Simulation summary

1. rutile RhO2, at 3 gigapascals: r2SCAN near-Fermi-level density of states (DOS, window half-width ≈ 0.2 eV) 0.601 states/eV per atom, directionally averaged bare plasma frequency 3.740 eV, intraband plasma frequency ω_p (E ∥ ab) 3.929 eV, c-axis Drude plasma frequency 3.330 eV, (ρλ)_avg over directions 11.04 10⁻¹⁶ Ω m², ρλ figure of merit for basal-plane transport 10.52 10⁻¹⁶ Ω m²
2. diamond cubic Sn, at 1.5 gigapascals: PBE near-Fermi-level density of states (DOS, window half-width ≈ 0.2 eV) 0.067 states/eV per atom
3. trigonal Ag3In (P-3m1): optB86b-vdW near-Fermi-level density of states (DOS, window half-width ≈ 0.2 eV) 0.302 states/eV per atom, mean magnitude of the group velocity on the Fermi surface 10.87 10⁵ m/s
4. trigonal TaNbN (P3m1): PBEsol near-Fermi-level density of states (DOS, window half-width ≈ 0.2 eV) 0.382 states/eV per atom, mean magnitude of the group velocity on the Fermi surface 6.385 10⁵ m/s, Voigt–Reuss–Hill shear modulus 131.4 GPa, Hill-averaged Young's modulus 339.2 GPa, elastic stiffness constant C11 462.1 GPa, elastic stiffness constant C12 127.8 GPa
5. SiSn (R-3m): RPBE near-Fermi-level density of states (DOS, window half-width ≈ 0.2 eV) 0.205 states/eV per atom, mean magnitude of the group velocity on the Fermi surface 4.402 10⁵ m/s
6. γ-MoC: LDA near-Fermi-level density of states (DOS, window half-width ≈ 0.2 eV) 0.212 states/eV per atom, mean magnitude of the group velocity on the Fermi surface 5.649 10⁵ m/s
7. cubic LiPdIn2 (Fm-3m): revTPSS near-Fermi-level density of states (DOS, window half-width ≈ 0.2 eV) 0.250 states/eV per atom, mean magnitude of the group velocity on the Fermi surface 10.85 10⁵ m/s
8. β-LiAl (Fd-3m), +3% uniaxial deformation along [111], cell otherwise fixed: r2SCAN near-Fermi-level density of states (DOS, window half-width ≈ 0.2 eV) 0.137 states/eV per atom, directionally averaged bare plasma frequency 2.719 eV, c-axis Drude plasma frequency 3.211 eV, (ρλ)_avg over directions 43.52 10⁻¹⁶ Ω m², ρλ figure of merit for basal-plane transport 56.58 10⁻¹⁶ Ω m², ρ_0 × λ (∥ c) 29.77 10⁻¹⁶ Ω m²
9. orthorhombic SrSi (Cmcm), with the lattice vectors of BaSi: optB88-vdW near-Fermi-level density of states (DOS, window half-width ≈ 0.2 eV) 0.373 states/eV per atom
10. cubic Zr3Sn (Pm-3n), with the lattice vectors of Nb3Sn: PBEsol near-Fermi-level density of states (DOS, window half-width ≈ 0.2 eV) 1.212 states/eV per atom
11. WC-type NbN, at 1.5 gigapascals: LDA (VWN) near-Fermi-level density of states (DOS, window half-width ≈ 0.2 eV) 0.123 states/eV per atom
12. orthorhombic BaGe (Cmcm): PBEsol near-Fermi-level density of states (DOS, window half-width ≈ 0.2 eV) 0.323 states/eV per atom
13. AlB2-type HfB2 (P6/mmm), [1-100]–[11-20] shear strain: +1.5%: PBEsol near-Fermi-level density of states (DOS, window half-width ≈ 0.2 eV) 0.099 states/eV per atom, directionally averaged bare plasma frequency 4.637 eV, (ρλ)_avg over directions 22.41 10⁻¹⁶ Ω m², E(ε) − E(0) 1.853 meV/atom, stress in shear 4.118 GPa
14. rock-salt CdO, at 8 gigapascals: PBE near-Fermi-level density of states (DOS, window half-width ≈ 0.2 eV) 0.032 states/eV per atom
15. TaVC2 (P-6m2): PBEsol near-Fermi-level density of states (DOS, window half-width ≈ 0.2 eV) 0.566 states/eV per atom, mean magnitude of the group velocity on the Fermi surface 4.496 10⁵ m/s, Voigt–Reuss–Hill shear modulus 81.01 GPa, Hill-averaged Young's modulus 220.1 GPa, directionally averaged bare plasma frequency 5.482 eV, intraband plasma frequency ω_p (E ∥ ab) 4.708 eV
16. L10 AuCu, biaxially strained by +1.5% in the (001) plane: RPBE near-Fermi-level density of states (DOS, window half-width ≈ 0.2 eV) 0.264 states/eV per atom, mean magnitude of the group velocity on the Fermi surface 13.75 10⁵ m/s
17. orthorhombic OsB2 (Pmmn), -1.2% biaxial strain in the (010) plane: r2SCAN near-Fermi-level density of states (DOS, window half-width ≈ 0.2 eV) 0.174 states/eV per atom, directionally averaged bare plasma frequency 4.686 eV, (ρλ)_avg over directions 15.55 10⁻¹⁶ Ω m², E(ε) − E(0) 5.873 meV/atom, average in-plane stress (tensile positive) -8.845 GPa
18. body-centered cubic Mo, +1% strain applied along the [111] axis: PBE near-Fermi-level density of states (DOS, window half-width ≈ 0.2 eV) 0.616 states/eV per atom, mean magnitude of the group velocity on the Fermi surface 8.072 10⁵ m/s, directionally averaged bare plasma frequency 8.774 eV, intraband plasma frequency ω_p (E ∥ ab) 8.756 eV, c-axis Drude plasma frequency 8.810 eV, (ρλ)_avg over directions 5.925 10⁻¹⁶ Ω m² [experiment: Mo (Im-3m): product of resistivity and mean free path = 6.2 10⁻¹⁶ Ω m² (film, 295 K, by Fuchs' model, Fuchs-Sondheimer fit of resistivity against thickness); unstrained Mo (Im-3m): plasma energy = 7.5 eV, plasma energy = 7.46 eV (Drude fit by eye to infrared optical constants)]
19. cubic MgCu2Ge (Fm-3m), with the lattice vectors of LiCu2Ge: LDA near-Fermi-level density of states (DOS, window half-width ≈ 0.2 eV) 0.188 states/eV per atom, mean magnitude of the group velocity on the Fermi surface 7.813 10⁵ m/s
20. hexagonal Ta2MoN3 (P-6): r2SCAN near-Fermi-level density of states (DOS, window half-width ≈ 0.2 eV) 0.411 states/eV per atom, Voigt–Reuss–Hill shear modulus 142.3 GPa, Hill-averaged Young's modulus 370.4 GPa, elastic stiffness constant C11 474.6 GPa, elastic stiffness constant C12 251.5 GPa, elastic stiffness constant C13 188.3 GPa
21. AuIn2 (Fm-3m), -0.8% biaxial strain in the (001) plane: r2SCAN near-Fermi-level density of states (DOS, window half-width ≈ 0.2 eV) 0.327 states/eV per atom, mean magnitude of the group velocity on the Fermi surface 12.13 10⁵ m/s, E(ε) − E(0) 0.184 meV/atom, average in-plane stress (tensile positive) -0.402 GPa
22. B2 MgAu: WC near-Fermi-level density of states (DOS, window half-width ≈ 0.2 eV) 0.268 states/eV per atom, mean magnitude of the group velocity on the Fermi surface 13.28 10⁵ m/s, directionally averaged bare plasma frequency 8.877 eV, (ρλ)_avg over directions 8.818 10⁻¹⁶ Ω m²
23. L12 ScGa3: PBE near-Fermi-level density of states (DOS, window half-width ≈ 0.2 eV) 0.437 states/eV per atom
24. Ta (Im-3m), -0.5% biaxial strain in the (001) plane: PBE near-Fermi-level density of states (DOS, window half-width ≈ 0.2 eV) 1.347 states/eV per atom, mean magnitude of the group velocity on the Fermi surface 5.891 10⁵ m/s, directionally averaged bare plasma frequency 8.761 eV, intraband plasma frequency ω_p (E ∥ ab) 8.810 eV, c-axis Drude plasma frequency 8.662 eV, (ρλ)_avg over directions 4.271 10⁻¹⁶ Ω m² [experiment: unstrained Ta (Im-3m): plasma energy = 6.2 eV]
25. hexagonal SrB2 (P6/mmm): PBEsol near-Fermi-level density of states (DOS, window half-width ≈ 0.2 eV) 0.493 states/eV per atom, mean magnitude of the group velocity on the Fermi surface 4.146 10⁵ m/s, directionally averaged bare plasma frequency 4.589 eV, intraband plasma frequency ω_p (E ∥ ab) 4.941 eV, c-axis Drude plasma frequency 3.788 eV, (ρλ)_avg over directions 11.60 10⁻¹⁶ Ω m²
26. cubic TiC (Fm-3m), with the lattice vectors of ZrC: r2SCAN near-Fermi-level density of states (DOS, window half-width ≈ 0.2 eV) 0.152 states/eV per atom, mean magnitude of the group velocity on the Fermi surface 6.088 10⁵ m/s, Voigt–Reuss–Hill shear modulus 77.46 GPa, Hill-averaged Young's modulus 172.6 GPa, elastic stiffness constant C11 115.9 GPa, elastic stiffness constant C12 53.88 GPa [experiment: unstrained TiC (NaCl type, Fm-3m): Young's modulus = 451 GPa (298 K); unstrained TiC (cubic, Fm-3m): shear modulus = 182 GPa (polycrystal, 293 K)]
27. orthorhombic Nb3Al (Immm), with the lattice vectors of Mo3Al: r2SCAN near-Fermi-level density of states (DOS, window half-width ≈ 0.2 eV) 0.923 states/eV per atom, mean magnitude of the group velocity on the Fermi surface 3.594 10⁵ m/s, directionally averaged bare plasma frequency 5.173 eV, (ρλ)_avg over directions 8.144 10⁻¹⁶ Ω m²
28. YC6 (Pm-3m): r2SCAN near-Fermi-level density of states (DOS, window half-width ≈ 0.2 eV) 0.289 states/eV per atom
29. orthorhombic MoPt (Pmma): WC near-Fermi-level density of states (DOS, window half-width ≈ 0.2 eV) 0.730 states/eV per atom, mean magnitude of the group velocity on the Fermi surface 3.769 10⁵ m/s
30. trigonal Ti4Al2CN (P-3m1): PBEsol near-Fermi-level density of states (DOS, window half-width ≈ 0.2 eV) 0.444 states/eV per atom
31. B2 RuGa (Pm-3m), +1% biaxial strain in the (110) plane: PBEsol near-Fermi-level density of states (DOS, window half-width ≈ 0.2 eV) 0.907 states/eV per atom, mean magnitude of the group velocity on the Fermi surface 4.744 10⁵ m/s, directionally averaged bare plasma frequency 7.505 eV, (ρλ)_avg over directions 5.682 10⁻¹⁶ Ω m², E(ε) − E(0) 3.268 meV/atom, average in-plane stress (tensile positive) 3.797 GPa
32. tetragonal Pt2Si (I4/mmm): r2SCAN near-Fermi-level density of states (DOS, window half-width ≈ 0.2 eV) 0.239 states/eV per atom, mean magnitude of the group velocity on the Fermi surface 11.07 10⁵ m/s